Simulation summary

We ran DFT (PBE) on the PtSeTe(11-20) surface (space group P3m1) (thickness t = 3.9 Å) (remark: doubtful: the gap is so narrow that the bands may be crossed or inverted) and found that its theoretical minimum vertical band gap is 0.670 eV.
Measurements on Nb2O5 (orthorhombic, Pbam) find a band gap of 3.5 eV. We ran DFT (PBEsol) on niobium pentoxide (Nb2O5) (space group Pmmn) and found that its theoretical minimum vertical band gap is 2.887 eV.
We ran DFT-LDA on Al5PAs4 (space group I-4) and found that its theoretical minimum vertical band gap is 1.935 eV.
When an ultrathin sheet of MoSSe (space group P-3m1) (1 ML) is calculated with LDA (VWN), the theoretical minimum vertical band gap is 1.679 eV.
Experiment gives bulk GaP (zincblende, F-43m) a smallest direct gap of 2.8 eV (Γ15v to Γ1c). When the (110) surface of gallium phosphide (GaP) (thickness t = 9.6 Å) is calculated with HSE06@PBE, the theoretical minimum vertical band gap is 2.393 eV.
In the lab, GeSe (Pnma) shows a smallest direct gap of 1.52 eV (nanostructure, 4 layers, diffuse reflectance). When an ultrathin sheet of orthorhombic germanium selenide (N = 2 layers) is calculated with r²SCAN+rVV10, the theoretical minimum vertical band gap is 1.293 eV.
We ran DFT (PBE) on the Pb6S3Se2Te(100) surface (space group C2/m) (thickness t = 12.8 Å) and found that its theoretical minimum vertical band gap is 0.910 eV.
We ran DFT-LDA on an ultrathin sheet of InGaS2 (space group P-3m1) (N = 3 layers) and found that its theoretical minimum vertical band gap is 1.234 eV.
We ran DFT-LDA on the (110) surface of RbKCl2 (space group P4/mmm) (6.3 Å film) and found that its theoretical minimum vertical band gap is 4.795 eV.
When LaScAl2O6 (space group Imm2) is calculated with r2SCAN meta-GGA, the theoretical minimum vertical band gap is 4.162 eV.
When CdZnTe2 (space group P3m1) is calculated with PBE+D4, the theoretical minimum vertical band gap is 0.712 eV.
When ReSTe (space group F-43m) is calculated with DFT (PBE) (remark: doubtful: the gap is so narrow that the bands may be crossed or inverted), the theoretical minimum vertical band gap is 0.675 eV.